First-principles data

Ge substituting for Ga in Ir2ZnGa in Fm-3m (1 in 8) was studied in hybrid DFT (HSE06), where its density of states within about 0.4 eV of the Fermi level equals 0.196 states/eV per atom.
Within DFT (r2SCAN), Al1 Ca1 Ga2 in Pnma, #62 is found to have a density of states within about 0.4 eV of the Fermi level of 0.289 states/eV per atom.
Within DFT (r2SCAN), an Ir dopant on a Co site (IrCo) in Al1 Co1 La1 in Pbcm, #57 (site fraction 1/8) is found to have a density of states within about 0.4 eV of the Fermi level of 0.681 states/eV per atom.
A neutral S vacancy (VS) (site 1 of 3) in Ba2 S4 Si1 in P2<sub>1</sub>/m, #11 (pure-element reservoirs, 28-atom supercell) was studied in PET-OMat-S (machine-learned potential), where its formation energy equals 2.87 eV.
Within DFT (LDA), beta-ZnP<sub>2</sub> in P2<sub>1</sub>/c, #14 (remark: doubtful: it includes the strain energy of another functional's geometry) is found to have a formation energy of -0.16 eV/atom. In experiments on ZnP2 (phase not stated), the formation enthalpy is -0.3513 eV/atom (298 K, relative to white phosphorus).
Within DFT (PBEsol), a (11-20) slab of O3 Pb1 Sn1 in R-3c, #167 (5.8 Å thick) is found to have a calculated band gap of 3.04 eV. Experimentally, bulk O3 Pb1 Sn1 (Fd-3m) has a band gap of 2.8 eV (powder, UV-vis diffuse reflectance).
A neutral Rh vacancy (VRh) (site 1 of 2) in Al5 Pd1 Rh4 in P4/mmm, #123 (pure-element reservoirs, 40-atom supercell) was studied in r²SCAN+SOC (remark: doubtful: it includes the strain energy of another functional's geometry), where its formation energy equals 2.33 eV.
A neutral B vacancy (VB) in B2 Co1 Ir1 Sc1 in I-4m2, #119 (cell size N<sub>atoms</sub> = 25) was studied in OFR2, where its density of states within about 0.4 eV of the Fermi level equals 0.563 states/eV per atom.
Within DFT (LDA), a neutral Mo-on-S antisite defect (MoS) (next to 1 Re and 2 Ta) in a sheet of Mo1 Re1 S6 Ta1 (cell size N<sub>atoms</sub> = 27) (remark: doubtful) is found to have an electron affinity of 4.97 eV.
The (11-20) surface of Si4CGe3 in P3m1 (7.4 Å film) was studied in r²SCAN+rVV10 (remark: doubtful: it includes the strain energy of another functional's geometry), where its surface energy equals 0.80 J/m2.
Within DFT (r2SCAN), ordered Mg<sub>0.5</sub>Zn<sub>0.5</sub>TlF<sub>3</sub> in Fm-3m, #225 is found to have a lattice constant a of 8.200 Å.
Within DFT (r2SCAN), a (1 0 1) slab of Ta5 W1 in P4/mmm, #123 (12.4 Å thick) is found to have a work function of 3.82 eV.
Within PET-OMAD-S (machine-learned potential), Ca2 Ga1 Ir2 in Immm, #71 is found to have a formation energy of -0.54 eV/atom.
Li substituting for Ga in CaRh3GaGe in P-6m2 (1 in 6) was studied in DFT (r2SCAN), where its substitution energy equals 1.63 eV.
CsAcS2 in R-3m was studied in r²SCAN+rVV10, where its formation energy equals -2.25 eV/atom.
A Zr dopant on a Ca site (ZrCa) in As2 Ca1 Ni2 Y1 in P-3m1, #164 (site fraction 1/4) was studied in PET-MAD-S 1.6 (machine-learned potential), where its substitution energy equals 0.28 eV.
A P dopant on a C site (PC) (next to 3 Ta and 3 Ti) in C3 Ta1 Ti2 in P-3m1, #164 (site fraction 1/12) was studied in r²SCAN+SOC, where its substitution energy equals 1.74 eV.
Within DFT (PBEsol), a (1 0 0) slab of Fe1 Si1 Ta1 in Pnma, #62 (12.2 Å thick) is found to have a magnetic moment of 0.12 μB/atom.
Within HSE12, Ag1 In1 O4 Pt1 in Imma, #74 is found to have a calculated widest gap near the Fermi level of 2.463 eV and a calculated gap between filled and empty levels of 2.463 eV.
A Pt dopant on a Pd site (PtPd) in Pd2 Sc3 Zn7 in C2/m, #12 (site fraction 1/6) was studied in DFT (r2SCAN), where its lattice constant a equals 8.952 Å, its lattice constant b equals 5.166 Å, its lattice constant c equals 8.957 Å, its mean distance from the doped site to its 6 nearest neighbours equals 2.605 Å and its change in volume per atom equals 0.093 %.
Within DFT (LDA), a neutral Hf vacancy (VHf) in Ba3 Hf2 O9 Y1 in P-3m1, #164 (pure-element reservoirs, 30-atom supercell) (remark: doubtful: it includes the strain energy of another functional's geometry) is found to have a formation energy of 18.83 eV.
Within SevenNet-0+D3(BJ) (machine-learned potential), a S dopant on an I site (SI) (site 2 of 5) in I5 Nb1 in P2<sub>1</sub>/c, #14 (site fraction 1/20) is found to have a substitution energy of 0.49 eV.
Neutral H in an interstitial position (H<sub>i</sub>) in Ag1 Hg2 In1 Se4 in I-42m, #121 (pure-element reservoirs, 32-atom supercell) was studied in DFT (LDA) (remark: doubtful: it includes the strain energy of another functional's geometry), where its formation energy equals 0.76 eV.
Within PET-MAD-S 1.6 (machine-learned potential), Al substituting for Zn in Ca3Ni2Zn2Sb4 in P-3m1 (1 in 6) is found to have a substitution energy of -0.07 eV.
Within hybrid DFT (HSE06), Be1 Cd3 Hg1 S5 in P1, #1 is found to have a formation energy of -0.70 eV/atom.
A (11-20) slab of Ca1 Cu2 S2 in P-3m1, #164 (3.8 Å thick) was studied in DFT (PBEsol), where its surface energy equals 0.62 J/m2.
Within DFT (PBEsol), a (1 0 0) slab of ordered ZnSe<sub>0.2</sub>Te<sub>0.8</sub> in I-4m2, #119 (6.4 Å thick) is found to have a calculated band gap of 1.44 eV.
Within DFT (PBEsol), the (11-20) surface of RuTlTeO6 in P312 (7.9 Å film) is found to have a magnetic moment of 0.04 μB/atom.
Within DFT (LDA), Bi2 Ni1 Zr4 in I4/mcm, #140 is found to have a calculated band gap of 0.00 eV.
Within SevenNet-0 (machine-learned potential), Cu2 La2 O5 in C2/m, #12 is found to have a formation energy of -2.19 eV/atom.
Br5 I1 Mg2 Mn1 in Cm, #8 was studied in rVV10, where its magnetic moment equals 0.56 μB/atom.
Within hybrid DFT (HSE06), a neutral Co-on-Sc antisite defect (CoSc) in Al3 Co1 Sc2 in P6<sub>3</sub>/mmc, #194 (cell size N<sub>atoms</sub> = 36) is found to have a spin polarisation near the Fermi level of 4.20 % and a largest spin moment on one atom of 1.982 μB.